{"compound": "TiSi2", "space_group": "Fm-3m", "method": "LDA+SOC", "DOS at the Fermi level [states/eV per atom]": 1.216, "Fermi-surface average of v_F [10⁵ m/s]": 3.176}
{"compound": "cubic O3SnSr", "space_group": "Pm-3m", "method": "AM05", "volume [Å3/atom]": 13.7, "measured": "O3SnSr (Pnma): volume = 13.07 Å³/atom (diffraction)"}
{"compound": "WTeMoO9", "space_group": "P-3m1", "system": "P-3m1 order with 0% unlike pairs", "method": "HSE06 hybrid DFT", "remark": "doubtful: it includes the strain energy of another functional's geometry", "energy per atom referenced to the P3m1 atomic arrangement [meV per atom]": -0.641}
{"compound": "rock salt AsLa", "method": "PET-OMAD-S (machine-learned potential)", "bulk modulus B_0 [GPa]": 75, "measured": "bulk modulus = 92 GPa"}
{"compound": "Al2GaSb3", "space_group": "Imm2", "method": "DFT (PBE)", "length of lattice vector a [Å]": 4.408, "cell length b [Å]": 13.21, "c lattice constant [Å]": 6.219, "ρ [g/cc]": 4.484, "average distance from each atom to its closest neighbor [Å]": 2.694, "minimum first-shell coordination distance d_min of Ga [Å]": 2.692}
{"compound": "LiSe8W6", "space_group": "R-3", "method": "GFN1-xTB (tight binding)", "lowest Γ-point phonon frequency excluding acoustic modes (imaginary reported as negative) [1/cm]": -83.82}
{"compound": "AgCuO", "space_group": "Cmme", "method": "DFT (PBE)", "calculated E_g [eV]": 0.33}
{"compound": "F12MnNa4Si", "space_group": "R-3m", "method": "DFT (PBEsol)", "volume [Å3/atom]": 12.2}
{"compound": "O9Pb3Ti2Zr", "space_group": "Cmmm", "method": "LAK", "remark": "doubtful", "CBM effective mass [m0]": 0.79}
{"compound": "ordered PdGe0.25Si0.75", "space_group": "Pm", "method": "DFT (PBEsol)", "length of lattice vector a [Å]": 5.643, "cell length b [Å]": 3.438, "c lattice constant [Å]": 6.135, "ρ [g/cc]": 8.128, "average distance from each atom to its closest neighbor [Å]": 2.445, "interaxial angle β in the conventional cell [deg]": 90.05}
{"compound": "MgCu2O3", "space_group": "P4mm", "method": "rev-vdW-DF2", "volume [Å3/atom]": 12.4, "measured": "MgCu2O3 (Pmmn): volume = 9.94 Å³/atom (diffraction)"}
{"compound": "MgB2ZrO6", "space_group": "R-3", "system": "-2.25% biaxial strain in the (0001) plane", "method": "GLLB-SC", "CBM effective mass [m0]": 2.37}